Measurements on unstrained AgI (zincblende, F-43m) find a band gap of 2.8 eV. GW (G₀W₀@PBE) predicts that AgI (space group F-43m) (-3% biaxial strain in the (001) plane) has a calculated lowest direct band-gap energy E_dir of 2.271 eV.

PBEsol predicts that SrAgSCl (space group P4/nmm) has a formation energy from the elements of -1.4 eV atom⁻¹.

HSE06 gives Ga2CS (space group P3m1) a calculated band gap of 2.0 eV.

MACE-MPA-0 (machine-learned potential) gives diamond (C) (-2% [001] uniaxial strain) an energy relative to the unstrained structure of 5.004 meV atom⁻¹ and a σ_uniaxial (tensile > 0) of -14.20 GPa.

Measurements on Sr2CaWO6 (P21/c) at ambient pressure find a volume of 13.84 Å³/atom (293 K, diffraction). PBEsol gives Sr2CaWO6 (space group Fm-3m) (at 8 GPa) an atomic volume of 13 Å^3/atom.

PBE gives ordered In0.75Al0.25As (space group Cm) an a-axis length of 14.21 Å, a lattice parameter b of 4.285 Å, a unit cell dimension c of 7.422 Å, a density ρ of 5.009 g/cm³, an average distance from each atom to its closest neighbor of 2.575 Å and a lattice parameter β (conventional cell) of 100.0 deg.

GLLB-SC gives zinc-blende AlP ((111) plane strained biaxially by -1.6%) a CBM effective mass of 0.33 m0.

PBEsol predicts that PbHg3Se2Te2 (space group Cm) has a calculated lowest direct band-gap energy E_dir of 0.375 eV.

PBEsol predicts that PdNiGe2 (space group Pmn21) (+3% [001] uniaxial strain) has an atomic volume of 15 Å^3/atom.

PBE+U predicts that LiFeOF2 (space group C2/c) has a formation energy from the elements of -2.5 eV atom⁻¹.

PBEsol gives HfSiO4 (space group Cmmm) a bulk elastic modulus of 257 GPa.

Experiment gives unstrained KTa0.5Nb0.5O3 (alloy) a band gap of 3.6 eV. HSE06@PBE gives K2TaNbO6 (space group Pm) (-1.5% biaxial strain in the (001) plane) a calculated band gap of 3.7 eV.

PBE+rVV10L predicts that W3Ag (space group Cmmm) (under an applied pressure of 4.5 GPa) has a calculated band gap of 0.0 eV.

PBE predicts that InGaAl2O6 (space group R3) (remark: doubtful) has a harmonic average of the effective mass of holes over crystal directions of 1.788 m0.

MACE-MPA-0 (machine-learned potential) gives BaCaSn2O6 (space group Pm) a softest optical mode frequency at q = 0 (negative if unstable) of -74.61 cm-1.

PBEsol predicts that ZrSiC2 (space group P3m1) has an atomic volume of 13 Å^3/atom.